Within HSE06, BaTe (barium telluride) in P6₃/mmc, hexagonal is found to have a calculated minimum direct band gap of 2.78 eV and a calculated electronic band gap Eg with SOC included of 2.09 eV.
Ga₃O₆Sc in P2₁/m, monoclinic was studied in HSE06, where its calculated minimum direct band gap equals 4.67 eV and its calculated electronic band gap Eg with SOC included equals 4.67 eV.
Within HSE06, Ca₃WO₆ (tricalcium tungstate) in R3, rhombohedral is found to have a calculated minimum direct band gap of 5.16 eV, a mass per unit volume of 4.98 g cm⁻³ and an energy relative to competing phases of 37 meV atom⁻¹.
Measurements on MnO2 (P42/mnm) find a band gap of 0.26 eV (β). Within HSE06, beta-MnO2 in P42/mnm is found to have a calculated minimum direct band gap of 2.19 eV.
Within HSE06, HfO₄Sn₂ in P4₂/mbc, tetragonal is found to have a calculated minimum direct band gap of 2.68 eV and a calculated electronic band gap Eg with SOC included of 2.65 eV.
In experiments on Ag2GeS4Sr (tetragonal Ag2BaGeS4 type, I-42m), the band gap is 1.73 eV (powder, diffuse reflectance). In experiments on Ag2GeS4Sr (tetragonal, I-42m), the density is 4.688 g/cm³ (calculated from X-ray cell). Ag₂GeS₄Sr in P3₂21, trigonal was studied in HSE06+D3, where its calculated minimum direct band gap equals 2.63 eV, its calculated electronic band gap Eg with SOC included equals 2.43 eV, its mass per unit volume equals 4.63 g cm⁻³ and its energy relative to competing phases equals 40 meV atom⁻¹.
Ac₂AuRb₃S₄ in P2₁/c, monoclinic was studied in HSE06, where its calculated minimum direct band gap equals 1.80 eV and its calculated electronic band gap Eg with SOC included equals 1.79 eV.
Within HSE06, As₄CdIn₄S in R3m, rhombohedral is found to have a calculated minimum direct band gap of 0.48 eV.
As measured, Cu3VO4 (I-42m) has an optical gap of 1.17 eV (roughly, at an unstated temperature, by diffuse reflectance, on a powder). Cu₃VO₄ (copper(I) vanadate) in I4̄2m, tetragonal was studied in PBE0, where its calculated minimum direct band gap equals 2.72 eV and its mass per unit volume equals 5.36 g cm⁻³.
Within HSE06, Cs2Rb2NaSnWO3F9 in R3m is found to have a calculated minimum direct band gap of 5.17 eV and a calculated electronic band gap Eg with SOC included of 5.17 eV.
CsInAs in Immm was studied in HSE06, where its calculated minimum direct band gap equals 1.15 eV.
Within HSE06, Ti4SnO10 in P-1 is found to have a calculated minimum direct band gap of 3.45 eV.